Simulation summary

[HISS] SrCd2Au2Al2 [R-3m]: computed band gap = 0.00 eV
[HSE06] TaWNb2Si4Sb4 [I4mm, No. 107]: formation energy = -0.36 eV per atom
[SevenNet-l3i5 (machine-learned potential)] D8m W5Si3, biaxially strained by -0.8% in the (110) plane: energy relative to the unstrained cell = 2.317 meV/atom, mean in-plane stress, positive in tension = -3.200 GPa
[HSE06] FeCuSb2O6 [R3], on the lattice of FeCuBi2O6: largest spin moment on one atom = 4.115 μB
[HSE06] KMoOsO6 [P-31c, No. 163]: largest spin moment on one atom = 2.164 μB
[AM05] Au2CuP [P4/mmm, No. 123]: density of states within about 0.2 eV of the Fermi level = 0.414 states/eV per atom
[revTPSS] CoAsS [Pmn21, No. 31] (remark: doubtful: it includes the strain energy of another functional's geometry): formation energy = -0.46 eV per atom
[r²SCAN] WNi2Si2 [I4/mmm, No. 139]: density = 9.693 g/cm³, mean distance to the nearest neighbour = 2.325 Å, lattice constant a = 3.451 Å, lattice constant c = 10.28 Å, mean distance from the W site to its 16 nearest neighbours = 2.898 Å
[PBEsol+DMFT] AuRhS2 [P2/c, No. 13], in the unit cell of AuCoS2: computed band gap = 0.00 eV
[GGA-PBEsol] MnAlO3 [R-3, No. 148] (remark: not the ground state): volume = 9.4 Å³ per atom
[SevenNet-0 (machine-learned potential)] BiGaCl6 [R-3, No. 148]: formation energy = -1.03 eV per atom
[GAM] KIn2TiCl6 [R3, No. 146], -3% uniaxial deformation along [1-100]: net magnetic moment = 0.10 μB per atom
[evGW0@r2SCAN] Bi6O8S [R-3, No. 148]: onset of strong absorption (10 per μm) = 3.522 eV, reflectance at 589 nm = 19.90 %, refractive index at 589 nm = 2.611, extinction coefficient at 589 nm = 0.000, refractive index at 193 nm = 2.114, extinction coefficient at 193 nm = 1.666
[HSE06+D3(BJ)] SeO2 [Fm-3m, No. 225]: computed smallest direct gap = 2.305 eV
[SevenNet-l3i5 (machine-learned potential)] Ga3B3As4Bi2 [P3m1, No. 156]: volume = 20.7 Å³ per atom
[LDA] Rh2Al3In3 [Pmc21], at 2 GPa: density of states within about 0.4 eV of the Fermi level = 0.359 states/eV per atom
[HSE06] KNa2YCl6 [R3, No. 146], +3% biaxial strain parallel to (0001), zero out-of-plane strain: mean distance to the nearest neighbour = 2.750 Å, shortest distance from Y to its first shell of neighbours = 2.659 Å, longest distance from Y to its first shell of neighbours = 2.664 Å
[BLYP] Ag2SrSnSe4 [I-42m, No. 121]: density of states within about 0.2 eV of the Fermi level = 0.039 states/eV per atom
[vdW-DF3-opt1] FeSi-type PtAl, +1% uniaxial deformation along [110]: computed band gap = 0.00 eV [expt.: unstrained PtAl (cubic chiral B20 (FeSi type), P213): band gap = 0 eV (metallic, no gap)]
[LDA] 2H-TaS2: density of states within about 0.2 eV of the Fermi level = 0.784 states/eV per atom, energy relative to the P42/mnm structure = -185.0 meV/atom
[GGA-PBEsol] VNi [Pm-3m, No. 221]: density of states within about 0.2 eV of the Fermi level = 1.696 states/eV per atom, mean Fermi velocity = 2.627 10⁵ m/s, spin polarisation near the Fermi level = 6.54 %, largest spin moment on one atom = 0.720 μB
[GGA-PBEsol] K2PdZn2Cl8 [C2/m, No. 12]: mean electron effective mass = 2.41 electron masses
[vdW-DF2] VTa8 [I4/mmm, No. 139]: density of states within about 0.2 eV of the Fermi level = 1.556 states/eV per atom
[TPSS] Mg6Si2NF [Fm-3m], +1.6% biaxial strain in the (111) plane: volume = 16.2 Å³ per atom
[EV93] ordered Hf0.8Zr0.2SSe [P3m1, No. 156]: computed band gap = 0.47 eV
[LDA] C9H6CrO3 [P21/m, No. 11], pressurized to 2 GPa: volume = 9.1 Å³ per atom [expt.: C9H6CrO3 (P21/m) at ambient pressure: volume = 11.10 Å³/atom (100 K, diffraction)]
[r2SCAN-L] Hf4CrAlN2 [P-6m2, No. 187] (remark: doubtful): computed band gap = 0.00 eV
[vdW-DF2] Cr2MoVN4 [P-6m2, No. 187], biaxially strained by -0.75% in the (0001) plane: volume = 9.3 Å³ per atom
[r2SCAN+rVV10] C5FeSe5 [C2/c, No. 15]: volume = 24.6 Å³ per atom
[GGA-PBEsol] Zn6NAsBi2 [Fm-3m, No. 225]: volume = 18.6 Å³ per atom
[r²SCAN] Hf4ZrRh [P4/mmm, No. 123], uniaxially strained by +1% along [001], zero transverse strain: reflectance at 589 nm = 49.97 %, refractive index at 589 nm = 3.083, extinction coefficient at 589 nm = 2.825, refractive index at 193 nm = 1.477, extinction coefficient at 193 nm = 2.179
[PBEsol+DMFT] PbSrCrSnO6 [F-43m, No. 216]: computed band gap = 0.35 eV